First-principles data

La-Pt-Au compound La2PtAu2 (space group C2/m) by DFT-r2SCAN => average volume per atom 25 A^3/atom
La3Ru4Si12 (space group Cmce) by DFT-r2SCAN => average volume per atom 17 A^3/atom
TlTa(AsO4)2 (space group P-3m1) by DFT-r2SCAN => average volume per atom 17 A^3/atom
Yb-Ir-In compound YbIrIn5 (space group P4/mmm) by DFT-r2SCAN => average volume per atom 23 A^3/atom; vs measured: volume 22.57 Å³/atom (diffraction)
C5H12MnN2O9 (space group P-1) by r2SCAN+U+rVV10 => average volume per atom 9 A^3/atom; vs measured: volume 9.84 Å³/atom (293 K, diffraction)
Sr-Sc-Zn-Sn compound Sr2ScZn3Sn4 (space group P-4m2) by DFT-r2SCAN => average volume per atom 26 A^3/atom
tungsten molybdenum boride WMoB2 (space group Amm2) by DFT-r2SCAN => average volume per atom 10 A^3/atom
TlSbB2O6 (space group Cc) by DFT-r2SCAN => average volume per atom 13 A^3/atom
C15 LaOs2 (space group Fd-3m) by DFT-r2SCAN => average volume per atom 19 A^3/atom; vs measured: volume 19.29 Å³/atom (diffraction)
Tb(IO3)3 (space group P21/c) by DFT-r2SCAN => average volume per atom 15 A^3/atom; vs measured: volume 15.23 Å³/atom (diffraction)
lithium cadmium tin sulfide Li4CdSn2S7 (space group Cc) by DFT-r2SCAN => average volume per atom 23 A^3/atom
Mn3Ge (space group I4mm) by DFT-r2SCAN => average volume per atom 14 A^3/atom
double perovskite Sr2CuIrO6 by DFT-r2SCAN => average volume per atom 12 A^3/atom
Mg-Rh-In compound MgRh2In (space group Fm-3m) by DFT-r2SCAN => average volume per atom 16 A^3/atom
BiB2O4F (space group P32) by DFT-r2SCAN => average volume per atom 11 A^3/atom; vs measured: volume 10.52 Å³/atom (diffraction)
Ca-In-Ga compound CaIn6Ga2 (space group C2/m) by DFT-r2SCAN => average volume per atom 25 A^3/atom